[r²SCAN+rVV10] IrPSe [P2_13]: magnetization M = 0.00 μB per atom
[r²SCAN linear response, Monte Carlo] TbCu3Fe4O12 [Im-3]: T_N (linear response) = 606 K; vs lab value: Néel temperature 240 K (A-site-ordered quadruple perovskite, coincides with Cu-Fe charge-transfer transition)
[optB86b-vdW] CaSn2P2 [P63/mmc]: volume = 28.5 Å³ per atom
[DFT-HSE06] β-GaO(OH): calculated energy band gap = 5.21 eV; vs lab value: GaO(OH) (Pnma): band gap 5.27 eV (film)
[DFT-PBE] RbTaF6 [P6_3/mmc]: magnetization M = 0.00 μB per atom
[r²SCAN+U] KNiCoF6 [Cccm]: volume = 13.4 Å³ per atom
[r²SCAN+rVV10] AlSiSe [R-3m]: magnetization M = 0.00 μB per atom
[an independent-particle absorption spectrum (r²SCAN+rVV10, shifted to HSE06's gap)] K2NiI6 [P4/mnc], gap: HSE06, wavelength: 589, thickness: 500: calculated offset of the absorption edge above Eg = 0.28 eV, variation of the optical absorption onset with polarisation = 0.29 eV, abs. coeff. (589 nm) = 26.16 per μm, theoretical maximum solar cell efficiency for a film 500 nm thick = 11.3 %, refractive index n (λ = 589 nm) = 0.59, birefringence at a wavelength of 589 nm = 0.446
[PBEsol+DMFT at 600 K] O3-NaCrO2 [R-3m], double counting: following, kelvin: 600: magnetic-ion contribution to the states at the poorer edge of the DMFT gap (0 if there is no gap or a wide band sets it) = 81 %, site-averaged persistent magnetic moment μ_Cr in DMFT = 2.9 μ_B
[DFT-r2SCAN] ScHfTe2 [P6_3/mmc]: volume = 24.2 Å³ per atom
[DFT-HSE06] GaAlTe2 [Cm]: calculated energy band gap = 2.04 eV
[r²SCANh] Li3AlP2 [Cmce]: ΔHf = -0.88 eV atom⁻¹